{"compound": "Hg1 Pb1 S1 Se1", "space_group": "P2/m", "method": "HSE03", "theoretical minimum direct band gap [eV]": 1.984}
{"compound": "Ge (germanium)", "space_group": "C2/m", "method": "Tersoff (force field)", "volume per atom [A^3/atom]": 24, "experiment": "Ge (Fd-3m): volume = 22.64 Å³/atom (298 K, diffraction)"}